DFT results

perovskite KNiF3 (Pm-3m) by B3LYP -> average volume per atom 13.3 A^3/atom
LuFe₂O₄ (R3̄m) by r2SCAN meta-GGA -> lattice constant a 3.419 Å, unit cell dimension c 24.977 Å [measured: a = 3.437 Å ((1,1)-type)]
B33 ZrNi (Cmcm), on the r2SCAN structure by RPA (remark: from hcp Zr) -> formation energy from the elements -0.44 eV atom⁻¹ [measured: formation enthalpy -101 kJ/mol, or -0.5234 eV/atom (298 K, direct synthesis calorimetry)]
RuIn₃ (P4₂/mnm) by DFT (PBE) -> average volume per atom 23.1 A^3/atom